First-principles data

- PbHg3Se3Te (Pmm2): PBEsol calculated band gap 0.38 eV
- Ga2Al4N3P3 (No. 8), +2% biaxial strain in the (100) plane: HSEsol calculated band gap 1.08 eV
- NbMoS4, sheet: GFN1-xTB (tight binding) calculated band gap 0.00 eV
- lead metatantalate (No. 162): r2SCAN0 calculated band gap 4.99 eV
- anti-CdCl2-type Cs2O (R-3m): PBE0@PBE calculated band gap 2.99 eV [measured: band gap 2.0 eV]
- tin disulfide (No. 227), +3.6% shear strain between [001] and [110]: HLE16 calculated band gap 1.76 eV [measured: unstrained SnS2 (2H polytype, hexagonal layered, P-3m1): band gap 2.48 eV (single crystal, 0 K, FTIR optical absorption)]
- NiPb4 (No. 152), on the lattice of NiSn4: BEEF-vdW calculated band gap 0.00 eV
- Cd4Hf3SnO12 (P-1): r2SCAN calculated band gap 2.77 eV
- Mn2Fe3Co2 (No. 8), +5.4% shear strain between [010] and [001]: PBEsol+DMFT calculated band gap 0.00 eV
- calcium silicon nitride (No. 122): SCAN+rVV10 calculated band gap 4.49 eV [measured: CaSiN2 (Pbca): optical gap 4.5 eV (at an unstated temperature, by diffuse reflectance)]
- Fe3CoSi4 (No. 146): PBEsol+DMFT calculated band gap 0.00 eV
- Sc4As2Se3 (No. 12): HSE06 calculated band gap 0.70 eV